Computed values

formula & space group & case & theory & volume [Å³/atom] & experiment \\
\hline
body-centered cubic Ta & - & - & PBE & 18.3 & volume = 18.06 Å³/atom (diffraction) \\
Mg4HgTe5 & I-4 & - & r²SCAN & 34.1 & - \\
GaInO3 & R3c & - & PBE & 11.5 & GaInO3 (P63/mmc): volume = 11.42 Å³/atom (diffraction) \\
ZnS & P63mc & -0.8% (0001) biaxial strain & Stillinger-Weber (force field) & 19.6 & unstrained ZnS (16-layer polytype, P63mc): volume = 19.78 Å³/atom (diffraction) \\
fcc Pt & - & - & PBE & 15.6 & volume = 15.09 Å³/atom (diffraction) \\
CoI2 & P-3m1 & at 1 GPa & LDA & 23.4 & - \\
alpha-quartz GeO2 & - & - & PET-OMAD-S+D3(BJ) (machine-learned potential) & 13.1 & volume = 13.53 Å³/atom (diffraction) \\
Al3As2Sb & P3m1 & - & r²SCAN & 25.0 & - \\
Pt3Ag & Cmmm & - & EAM (force field) & 15.0 & Pt3Ag (Pm-3m): volume = 14.83 Å³/atom (diffraction) \\
hcp Cu & - & - & PBE & 12.2 & Cu (Fm-3m): volume = 11.58 Å³/atom (diffraction) \\
VTiSi4 & F222 & - & PET-OMat-S (machine-learned potential) & 13.5 & - \\
AlB3As4 & Imm2 & - & rev-vdW-DF2 & 16.1 & - \\